Simulation summary

When ReTe2 in P6_3/mmc is calculated with rev-vdW-DF2, the volume per atom is 26 Å3/atom.
When CaVAsO6 in Cm (+1% biaxial strain in the (001) plane) is calculated with PET-OMAD-S (machine-learned potential), the volume per atom is 15 Å3/atom.
When NaNbN2 in R-3m (+3% biaxial strain in the (0001) plane) is calculated with DFT-r2SCAN, the volume per atom is 12 Å3/atom.
When ordered SnSe0.75S1.25 in Cm (+1.5% biaxial strain in the (001) plane) is calculated with PET-MAD-S 1.6+D3(BJ) (machine-learned potential), the volume per atom is 24 Å3/atom.
When Pt2Si in I4/mmm is calculated with DFT-PBE, the volume per atom is 16 Å3/atom. As measured, Pt2Si (I4/mmm) has a volume of 15.49 Å³/atom (diffraction).
We ran DFT-r2SCAN on WRuC in R3m and found that its volume per atom is 12 Å3/atom.
When CoNi2Cu in R3m is calculated with EAM (force field), the volume per atom is 11 Å3/atom.
When InGa2P3 in P3m1 (-3% uniaxial strain along [0001]) is calculated with GFN1-xTB (tight binding), the volume per atom is 23 Å3/atom.
When LiEuRh in Pnma is calculated with PBE+U, the volume per atom is 21 Å3/atom.
When willemite-II Si3N4 is calculated with DFT-PBEsol, the volume per atom is 10 Å3/atom. When Si3N4 (P63/m) is measured, the volume is 10.40 Å³/atom (295 K, diffraction).
When TiF2Cl2 in Cmmm (-1% biaxial strain in the (010) plane) is calculated with CHGNet 0.3.0+D3(BJ) (machine-learned potential), the volume per atom is 23 Å3/atom.
When FeCoMn2 in Fm-3m is calculated with MACE-MPA-0 (machine-learned potential), the volume per atom is 12 Å3/atom.
We ran PET-OMat-S (machine-learned potential) on Cr3Si in Pm-3n (+2% biaxial strain in the (110) plane) and found that its volume per atom is 12 Å3/atom. In experiments on unstrained Cr3Si (Pm-3n), the volume is 11.81 Å³/atom (diffraction).
When ZnAl2SiO6 in P-3m1 (at 1.5 GPa) is calculated with PBE+D3(BJ), the volume per atom is 10 Å3/atom.
When HfTi3O8 in Immm is calculated with MACE-MPA-0 (machine-learned potential), the volume per atom is 11 Å3/atom.
When ordered Si0.5Ge2.5N4 in Pm is calculated with PET-OMat-S (machine-learned potential), the volume per atom is 12 Å3/atom.
When FeAlO3 in R32 (at 2 GPa) is calculated with DFT-PBEsol, the volume per atom is 9 Å3/atom. In the lab, FeAlO3 (Pna21) at ambient pressure shows a volume of 9.85 Å³/atom (298 K, diffraction).
We ran rVV10 on GaAl2B3N6 in P-6m2 and found that its volume per atom is 13 Å3/atom.
We ran DFT (LDA) on Ta3VS10 in Pm and found that its volume per atom is 23 Å3/atom.
When ordered CrW0.5Mo0.5N2 in P3m1 (P3m1 order with 4% unlike pairs) is calculated with DFT-PBE, the volume per atom is 9 Å3/atom.
We ran PET-OMAD-S+D3(BJ) (machine-learned potential) on ordered In0.25Ga0.25Al0.5Sb in P1 (Cm order with 46% unlike pairs) and found that its volume per atom is 29 Å3/atom.
When ordered PbZr0.5Ti0.5O3 in Amm2 (-1.5% biaxial strain in the (001) plane) is calculated with MACE-MPA-0 (machine-learned potential), the volume per atom is 15 Å3/atom.
We ran PET-OMAD-S (machine-learned potential) on beta-CoGa and found that its volume per atom is 11 Å3/atom. Experimentally, it has a volume of 11.92 Å³/atom (diffraction).
We ran rev-vdW-DF2 on FeB-type HfSi (-1% uniaxial strain along [100]) and found that its volume per atom is 17 Å3/atom. In experiments on unstrained HfSi (Pnma), the volume is 16.97 Å³/atom (diffraction).